Crystal  Space group  Case  Theory  Computed electronic band gap [eV]  observed
Al6TeS2Se3  -  sheet  HSE06+D3(BJ)  2.75  -
Ti₂N₂ClBr  Pmm2, #25  2D form, 1L  GLLB-SC  1.65  -
Ag2S  Cmcm  (010) surface, 13.9 Å film  HSE06@PBE  2.44  bulk Ag2S (α, monoclinic): band gap 1.0 eV (298 K, approximate value)
LaOF  F-43m  -  HSE06@PBE  7.23  -
ZnMgGe₂O₆  R3, #146  -  GW (G0W0 from PBE)  5.07  -
PbGe3  P3m1  (11-20) surface, 4.2 Å film  PBE  0.46  -
Bi₂Pt₂ScLu  R3m, #160  (11-20) surface, 9.3 Å thick film  PBE  0.00  -
Al₂Ba₃Si₂  Immm, #71  (100) surface, 8.5 Å thick film  r2SCAN+rVV10  0.00  -
SrBaF₄  P4/nmm, #129  (100) surface, 6.3 Å thick film  PBEsol  5.29  -
MoWSe₃Te  P2/m, #10  -  HSE06@PBE  1.13  -
SnAuY  -  (10-10)-oriented film, ca. 8 Å thick  HSE06  0.00  -
β-silicon nitride  -  -  PBE+D3(BJ)  4.32  Si3N4 (amorphous): band gap 5.0 eV (298 K)
α-boron  -  -  r²SCAN  1.60  B (β-rhombohedral, R-3m): band gap 1.5 eV (approximate)
Zr3GeSi2N8  Pm  -  HSE06@PBE  2.80  -
ZnBe₃O₄  Amm2, #38  (010) surface, 17.0 Å thick film  PBE+D3  2.45  -
YTlS₂  R-3m, #166  (11-20) surface, 7.9 Å thick film  vdW-DF-C09  1.80  -
zincite (zinc oxide)  -  (10-10) surface, 8.4 Å thick film  PBE+U  1.56  bulk ZnO (wurtzite, P63mc): band gap 3.35 eV (300 K, direct)
GaAlF₆  R-3, #148  -  GW (G0W0 from PBE)  10.17  -
HfSiC₂  P6₃mc, #186  -  HSE06@PBE  1.81  -
YLa  P3m1, #156  (11-20) surface, 7.4 Å thick film  r²SCAN  0.00  bulk YLa (phase not stated): band gap 0 eV (a metal, no gap)
LiMg2Ga  Fm-3m  -  revTPSS  0.00  -
Sn₈AuPt  -  (010)-oriented film, thickness ≈ 12 Å, indices referred to the ordered cell, Ge substituted for the outermost Sn  r2SCAN+rVV10+SOC  0.00  -
Zn₄CdSe₅  I-4m2, #119  -  LDA  0.67  Cd0.2Zn0.8Se (alloy, zincblende, F-43m): band gap 2.37 eV (film, 300 K, spectroscopic ellipsometry)
Zn₂BeS₂Te  Imm2, #44  -  PBEsol  1.40  -
Hf3C2N  I4/mmm  (001) surface, 20.6 Å film  PBEsol  0.00  -
CdGeAs₂ (cadmium germanium arsenide)  -  (110)-oriented film, slab thickness of about 8 Å, surface indexed in the ordered cell  r²SCAN  0.80  -
PtIrGeSi  Pmn2₁, #31  (100) surface, 7.2 Å thick film  vdW-DF2  0.00  -
InAlP2  P3m1  (11-20) surface, 18.0 Å film  HSE06@PBE  1.99  In0.5Al0.5P (zincblende random alloy, F-43m): smallest direct gap 2.6 eV (film, low-temperature optical absorption)
4H-ZnSe  P63mc  (10-10) surface, 6.9 Å film  HSE06@PBE  2.60  bulk ZnSe (F-43m): band gap 2.67 eV (300 K, direct)
CaSb2  -  (010) film, about 9 Å thick  HSE03  0.00  -
InSc₅N₆  Cmmm, #65  (010) surface, 6.8 Å thick film  PBE  0.82  -
AlGaInScO₆  R3, #146  -  revPBE  3.24  -